## Li2ZnGe [F-43m]
RPBE results
formation energy: -0.31 eV/atom

## Li2CdGeS4 [Pmn21], on the r2SCAN structure
PBE0 results
theoretical minimum direct band gap: 4.15 eV
measured: optical gap 3.1 eV (diffuse-reflectance spectroscopy)

## thiospinel CuRh2S4
vdW-DF2 results
unit-cell parameter a: 10.182 Å
measured: a = 9.791 Å (diffraction)

## orthorhombic YF3 [Pnma]
PET-OMATPES (a learned potential that was trained on r2SCAN), at its own relaxed structure and not DFT's results
average volume per atom: 11.9 Å3/atom
measured: volume 11.96 Å³/atom (diffraction)

## pyrite-type NiSe2 [Pa-3]
PBE0 results
spin magnetic moment of Ni: 1.48 μ_B

## K2FeGe3Se8 [P21]
vdW-DF3-opt2 results
spin magnetic moment of Fe: 3.06 μ_B

## PrScO3 [Pnma]
HSE results
ion-clamped dielectric constant: 4.26

## Pb3Bi(PO4)3 [Cc], on the r2SCAN structure
DD-r2SCANH with spin-orbit coupling results
theoretical band gap E_g: 5.36 eV

## L21 Cu2NiSn
r²SCAN results
average volume per atom: 13.5 Å3/atom
measured: volume 13.26 Å³/atom (diffraction)

## CoGa2O4 [Imma]
HSEsol results
theoretical minimum direct band gap: 2.59 eV

## YAu2 [I4/mmm]
SCAN results
formation energy: -1.06 eV/atom
measured: formation enthalpy -253.8 kJ/mol (high-temperature direct synthesis calorimetry)

## chalcopyrite LiInTe2
HSEsol results
formation energy: -0.74 eV/atom